Simulation summary

Crystal  Space group  System  Method  V/N [Å3/atom]  measured
trigonal NaLi₅Mg₂V₈B₁₈F₂  P3m1  -  r²SCAN  9.9  -
Ta4Pt4C3  P-3m1  no spin  r²SCAN  13.7  -
orthorhombic Li₂B₃C₂N  Cmcm  -  r²SCAN  8.3  -
tetragonal Rb₂BaPt₂(CN)₈  P4/mmm  -  HSE06  21.0  volume 20.13 Å³/atom (298 K, diffraction)
cubic Mg₃Co₄Al₈  Fm3̄m  -  r²SCAN  14.1  -
hexagonal Hf₅Sn₃  P6₃/mcm  -  r²SCAN  21.8  volume 22.19 Å³/atom (diffraction)
tetragonal ZrPt₈Be₄  I4/mmm  -  r²SCAN  13.7  -
trigonal Li₄Ag₁₉GaBr₂₄  P3m1  -  r²SCAN+D4  28.1  -
4H-ZnS  P63mc  -  r²SCAN  19.6  volume 19.81 Å³/atom (4-layer polytype, diffraction)
orthorhombic CaAl₂ThO₆  Pmma  -  r²SCAN  10.5  -
trigonal Cu₁₄In₆Ga₇IrO₂₈  P3̄  -  r²SCANh  12.1  -
cubic Cs₄SnSe₄  P4̄3n  -  r²SCAN+rVV10  42.2  -
rhombohedral CsLa₂Y₂Te₅  R3̄m  -  r²SCAN+rVV10  34.9  -
tetragonal Cu₃Hg₂Al₃Te₈  P4̄  -  r²SCAN  29.2  -
triclinic Li₆Be₂O₅  P1̄  -  r²SCAN  8.5  -
triclinic LiLaNdSbO₆  P1̄  -  r²SCAN  12.7  -
MgSeO4·2H2O  R3  -  r²SCAN  9.8  -
orthorhombic Sc₇SiS₅  Cmcm  -  r²SCAN  18.5  -
monoclinic CsRbSiTe₃  P2₁/c  -  r²SCAN+rVV10  42.4  -
triclinic AuC₁₂F₂₃  P1  -  rev-vdW-DF2  13.9  -
HfPtGe  P63mc  -  r²SCAN  17.7  -
rhombohedral Ba₄CoTa₂NbO₁₂  R3̄m  -  r²SCAN  13.7  -
tetragonal ordered Hf₀.₅Zr₀.₅Ag  P4mm  -  r²SCAN  19.6  -
triclinic LaBi₁₀CuTa₄O₂₈  P1  -  HSEsol  14.2  -